DFT results

Formula	Symmetry	Case	Functional	Remark	Volume per atom [Å^3/atom]	lab value
KCsS	P42/mmc	-	MACE-MPA-0 (machine-learned potential)	-	41.2	-
MgCdHg2S4	Pm	-	GGA-PBEsol	-	24.5	-
Cs6OTe2	P-3m1	-	r2SCAN+D3(BJ)-ATM	-	42.0	-
C49 ZrSi2	-	-	HSE	-	16.5	volume = 16.71 Å³/atom (diffraction)
MgSr2BaSi2O8	P-3m1	-	SevenNet-l3i5 (machine-learned potential)	-	13.6	-
ordered CaS0.5Se0.5	R-3m	uniaxially strained by +1.5% along [0001]	MS-PBEl	-	25.7	-
HfRuFe4	F-43m	-	GGA-PBEsol	-	12.7	-
AlCoMn2	P4mm	-	HSE	doubtful: it relaxed to a cell whose proportions differ from the given one's by over 8%	15.1	-
ZnRbP	P63/mmc	-	GGA-PBEsol	-	25.5	-
ZnHfCd	I4mm	-	OFR2	-	18.2	-
ordered TlOCl0.5I0.5	Pmm2	-	r2SCAN+D3(BJ)	-	23.6	-
BaSr7Si16	Pm	-	GGA-PBEsol	-	25.0	-
TaV2WC4	Pmm2	-	PET-OMAD-S (machine-learned potential)	-	9.8	-
In2NSb	Pmc21	-	MACE-MPA-0 (machine-learned potential)	-	24.2	-
Cu2AlInSe4	I-4	-	GGA-PBEsol	-	22.6	-
Ti2ZrBa3O9	P-3m1	-	HSE	-	13.2	-
HfZr2TiO8	I-42m	-	HSE	-	10.9	-
PtCd2	Fm-3m	-	HISS	-	21.8	-
Zr2AgGa	Fm-3m	-	rMS-RPBEl	-	19.5	-
tetragonal SrC2	I4/mmm	-	SevenNet-l3i5 (machine-learned potential)	-	19.4	volume = 19.09 Å³/atom (diffraction)
HgTe	F-43m	at 2 GPa	r²SCAN	-	34.0	HgTe (F-43m) at ambient pressure: volume = 33.70 Å³/atom (diffraction)
IrTaSi	F-43m	-	r²SCAN	-	17.3	IrTaSi (Pnma): volume = 14.64 Å³/atom (diffraction)
Au2Pd3Zr	Cmmm	-2% equibiaxial strain in (001)	OFR2	-	16.0	-
CdNbI4	C2/m	-	optB88-vdW	doubtful: the cells may be in different spin or electronic states, so their differences needn't come from the stated change	34.5	-